At the PBEsol level, tetragonal AgCsO in I4/mmm (I4/m symmetry prior to optimization) shows a theoretical smallest valence-to-conduction band gap at the same k-point of 1.417 eV.
At the PBE level, monoclinic B2MgSe6Sr2 in C2/m (remark: doubtful: it includes the strain energy of another functional's geometry) shows a formation enthalpy of -0.93 eV/atom.
At the PBEsol level, tetragonal C2GaInMn6 in P4/mmm shows a D(E) averaged from about 0.2 eV below to about 0.2 eV above EF of 0.771 states/eV per atom, a spin polarization around the Fermi energy of -41.91 % and a maximum atom-resolved spin moment of 2.421 Bohr magnetons.
According to PBE, InGaY2N4 in P-42m has a theoretical VBM–CBM gap of 0.45 eV.
According to LDA, hexagonal tantalum phosphide (TaP) in P-6m2 (using the MoP cell parameters) has a D(E) averaged from about 0.2 eV below to about 0.2 eV above EF of 0.160 states/eV per atom and a mean Fermi velocity ⟨vF⟩ of 4.529 10⁵ m/s.
At the PBEsol level, orthorhombic Al5Rh in Amm2 shows an atomic volume of 15.1 A^3/atom.
At the PBE level, hexagonal CFe6PbSn3 in P6_3/mmc shows a theoretical k-mesh bandgap (can be wider than the actual bandgap, values under 0.1 eV given as 0) of 0.00 eV.
According to PBE0, orthorhombic Cu2FeSiTe4 in Fmm2 has a maximum atom-resolved spin moment of 3.396 Bohr magnetons.
According to PBEsol, rhombohedral BiFeO3 in R3c (+3.6% biaxial strain in the (0001) plane, other dimensions held) has a maximum atom-resolved spin moment of 3.682 Bohr magnetons and a mean in-plane stress σ∥ (positive = tensile) of 10.57 GPa. As measured, unstrained BiFeO3 (rhombohedrally distorted perovskite, R3c) has an ordered moment of 4.11 μB (single crystal, for Fe).
At the r2SCAN level, double perovskite barium indium tantalate shows a theoretical VBM–CBM gap of 4.76 eV.
According to LDA, trigonal GeSi4Sn in P3m1 (uniaxial ε_[1-100] = +1.5%, ε⊥ = 0) has an E_strained − E_unstrained of 2.415 meV atom⁻¹ and an applied uniaxial stress (σ > 0 for tension) of 2.326 GPa.
According to MACE-MPA-0+D3(BJ) (machine-learned potential), orthorhombic silver sulfide (Ag2S) in P2_12_12_1 has a formation enthalpy of -0.07 eV/atom. When Ag2S (β, acanthite, P21/c) is measured, the formation enthalpy is -7.6 kcal/mol.